| crystal | symmetry | system | theory | calculated band gap [eV] | measured |
|---|---|---|---|---|---|
| Cd5Se4Te2Zn | No. 8 | - | HSE06 | 1.3 | - |
| CoCrFeSi | No. 216 | - | BEEF-vdW | 0.0 | - |
| CuRh2 | No. 139 | - | TM | 0.0 | - |
| HfGeO4 | I41/amd | - | r²SCAN | 5.1 | - |
| BaMgZn2 | No. 38 | - | PBEsol | 0.0 | - |
| AsRhTi | No. 216 | uniaxial strain ε = +1% along [111] | B1WC | 1.7 | - |
| CCuHf2 | No. 194 | - | r²SCAN | 0.0 | - |
| Y3GaO6 | Cmc21 | at 8 GPa | HSE06 | 5.7 | Y3GaO6 (Cmc21) at ambient pressure: band gap 5.49 eV (powder, UV-visible absorption) |
| PtRhVW | No. 47 | shear strain of +1.5% between the [100] and [001] directions | LDA | 0.0 | - |
| Rb4RuO4 | C2/m | - | HSE06 | 2.0 | - |
| CaLaPS | R3m | - | r²SCAN | 1.2 | - |
| ScN | P42/mnm | - | HSE06 | 3.2 | ScN (rock salt, Fm-3m): band gap 1.2 eV (ARPES) |